First-principles data

orthorhombic Mn-Ni-Ga compound MnNi₃Ga in Immm, no. 71 | DFT (r2SCAN) | crystal density: 8.61 g/cm3 | energy relative to the most stable decomposition products: 12 meV per atom | cohesive energy E_c: 4.32 eV per atom | DOS at E_F: 0.42 per eV per atom
CaAu3Ga2 in Pnma, no spin | DFT (r2SCAN) | crystal density: 10.64 g/cm3 | cohesive energy E_c: 3.53 eV per atom | DOS at E_F: 0.352 per eV per atom
SbAsSe3 in Pnma | r2SCAN+rVV10 | crystal density: 5.58 g/cm3 | energy relative to the most stable decomposition products: 14 meV per atom | cohesive energy E_c: 2.99 eV per atom
cubic Cs₂B₆H₆ in Fm3̄m, no. 225 | DFT (r2SCAN) | crystal density: 2.55 g/cm3 | energy relative to the most stable decomposition products: 28 meV per atom | cohesive energy E_c: 4.12 eV per atom
monoclinic BaSb₂Se₄ in P2₁/c, no. 14 | DFT (r2SCAN) | crystal density: 5.40 g/cm3 | energy relative to the most stable decomposition products: -16 meV per atom | cohesive energy E_c: 3.40 eV per atom
trigonal CaBeO₂ (calcium beryllium oxide) in P3₁21, no. 152 | DFT (r2SCAN) | crystal density: 3.21 g/cm3 | energy relative to the most stable decomposition products: 33 meV per atom | cohesive energy E_c: 5.96 eV per atom
rhombohedral Bi₂CuFeO₆ (bismuth copper iron oxide) in R3, no. 146 | r2SCAN+U+rVV10 | crystal density: 8.82 g/cm3
Fe6Ga2B in Fm-3m | DFT (r2SCAN) | crystal density: 7.62 g/cm3 | energy relative to the most stable decomposition products: 145 meV per atom | cohesive energy E_c: 4.45 eV per atom | DOS at E_F: 0.81 per eV per atom
triclinic V₂Si₄O₁₁ in P1̄, no. 2 | r2SCAN+U | crystal density: 3.30 g/cm3 | energy relative to the most stable decomposition products: 89 meV per atom
tetragonal hafnium silicon selenide in P4/nmm, no. 129 | DFT (r2SCAN) | crystal density: 8.21 g/cm3 | energy relative to the most stable decomposition products: -36 meV per atom | DOS at E_F: 0.17 per eV per atom; vs lab value: density 8.65 g/cm³ (tetragonal, X-ray density)
monoclinic Ti₄MoC₅ (titanium molybdenum carbide) in C2/m, no. 12 | DFT (r2SCAN) | crystal density: 5.70 g/cm3 | cohesive energy E_c: 7.06 eV per atom | DOS at E_F: 0.279 per eV per atom
orthorhombic Cr-Rh-Zn compound CrRh₆Zn₅ in Cmmm, no. 65 | DFT (r2SCAN) | crystal density: 10.35 g/cm3 | energy relative to the most stable decomposition products: 2 meV per atom | cohesive energy E_c: 4.03 eV per atom | DOS at E_F: 0.46 per eV per atom
Cu5Cr2O10 in P-1 | r2SCAN+U | crystal density: 4.80 g/cm3 | energy relative to the most stable decomposition products: 70 meV per atom
trigonal PdThTe₂ (palladium thorium telluride) in P3m1, no. 156 | rev-vdW-DF2 | crystal density: 7.67 g/cm3 | energy relative to the most stable decomposition products: 59 meV per atom
Fe3ZnB2 in C2/m | DFT (r2SCAN) | crystal density: 7.31 g/cm3 | energy relative to the most stable decomposition products: 42 meV per atom | cohesive energy E_c: 4.81 eV per atom | DOS at E_F: 0.42 per eV per atom
orthorhombic CaInI₃ (calcium indium iodide) in Cmcm, no. 63 | r2SCAN+rVV10 | crystal density: 4.57 g/cm3 | energy relative to the most stable decomposition products: 14 meV per atom | cohesive energy E_c: 3.13 eV per atom
rhombohedral Sm-Mn-Fe compound Sm₂Mn₂Fe₁₅ in R3̄m, no. 166 | DFT (r2SCAN) | crystal density: 7.68 g/cm3 | energy relative to the most stable decomposition products: 63 meV per atom | DOS at E_F: 0.80 per eV per atom
Ca4NiCo3Si8O24 in P1 | DFT (r2SCAN) | crystal density: 3.78 g/cm3 | energy relative to the most stable decomposition products: 10 meV per atom | cohesive energy E_c: 6.09 eV per atom
NiAs-type manganese(II) selenide | DFT (r2SCAN) | crystal density: 5.63 g/cm3 | energy relative to the most stable decomposition products: 14 meV per atom | cohesive energy E_c: 3.80 eV per atom; vs lab value: MnSe (Fm-3m): density 5.59 g/cm³; MnSe (α, Fm-3m): cohesive energy 697.9 kJ/mol (0 K, mass spectrometry)
Ag2FeSnSe4 in Pmn21 | r2SCAN+rVV10 | crystal density: 5.66 g/cm3 | energy relative to the most stable decomposition products: 45 meV per atom | cohesive energy E_c: 3.46 eV per atom
hexagonal Ba-In-Pb compound BaInPb in P6₃/mmc, no. 194 | DFT (r2SCAN) | crystal density: 7.08 g/cm3 | energy relative to the most stable decomposition products: -17 meV per atom | cohesive energy E_c: 3.09 eV per atom | DOS at E_F: 0.11 per eV per atom
hexagonal TiVGaC (titanium vanadium gallium carbide) in P6₃mc, no. 186 | DFT (r2SCAN) | crystal density: 5.96 g/cm3 | energy relative to the most stable decomposition products: -1 meV per atom | cohesive energy E_c: 5.67 eV per atom | DOS at E_F: 0.37 per eV per atom
cubic palladium in Fm3̄m, no. 225 | DFT (r2SCAN) | crystal density: 11.80 g/cm3 | energy relative to the most stable decomposition products: 0 meV per atom | cohesive energy E_c: 4.10 eV per atom | DOS at E_F: 1.38 per eV per atom; vs lab value: density 12.02 g/cm³ (wrought metal), cohesive energy 3.89 eV per atom (tabulated as surface binding energy, taken equal to cohesive energy)
orthorhombic V₅Ge (vanadium germanide) in Cmmm, no. 65 | r2SCAN+rVV10 | crystal density: 6.83 g/cm3 | energy relative to the most stable decomposition products: 48 meV per atom | cohesive energy E_c: 5.02 eV per atom | DOS at E_F: 0.79 per eV per atom
wurtzite AlN in P63mc | r2SCAN+rVV10 | crystal density: 3.29 g/cm3 | energy relative to the most stable decomposition products: -1665 meV per atom | cohesive energy E_c: 5.96 eV per atom; vs lab value: density 3.3 g/cm³ (ceramic, 99% purity), cohesive energy 5.85 eV per atom (with the zero-point energy taken out)
monoclinic magnesium metaborate in C2/c, no. 15 | r2SCAN+rVV10 | crystal density: 3.36 g/cm3 | energy relative to the most stable decomposition products: 17 meV per atom | cohesive energy E_c: 6.47 eV per atom
monoclinic Hg₃TeS₂ in Cc, no. 9 | r2SCAN+rVV10 | crystal density: 7.75 g/cm3 | energy relative to the most stable decomposition products: 43 meV per atom | cohesive energy E_c: 1.99 eV per atom | DOS at E_F: 0.00 per eV per atom
BaSeO4 in Pnma | DFT (r2SCAN) | crystal density: 4.90 g/cm3 | energy relative to the most stable decomposition products: -149 meV per atom | cohesive energy E_c: 4.53 eV per atom
tetragonal Mn-Ga compound MnGa₂ in P4/mmm, no. 123 | DFT (r2SCAN) | crystal density: 6.71 g/cm3 | energy relative to the most stable decomposition products: 25 meV per atom | cohesive energy E_c: 3.13 eV per atom | DOS at E_F: 0.38 per eV per atom
tetragonal ordered Zr₀.₂Ti₀.₈Be in P4/mmm, no. 123 | DFT (r2SCAN) | crystal density: 4.13 g/cm3 | energy relative to the most stable decomposition products: 44 meV per atom | cohesive energy E_c: 4.49 eV per atom | DOS at E_F: 0.21 per eV per atom
orthorhombic Ti-Zn-Al compound Ti₃Zn₂Al₂ in Cmmm, no. 65 | DFT (r2SCAN) | crystal density: 5.01 g/cm3 | energy relative to the most stable decomposition products: 13 meV per atom | cohesive energy E_c: 3.82 eV per atom | DOS at E_F: 0.52 per eV per atom
scheelite-type potassium perrhenate | DFT (r2SCAN) | crystal density: 4.73 g/cm3 | energy relative to the most stable decomposition products: -211 meV per atom | cohesive energy E_c: 5.35 eV per atom; vs lab value: density 4.68 g/cm³ (tetragonal)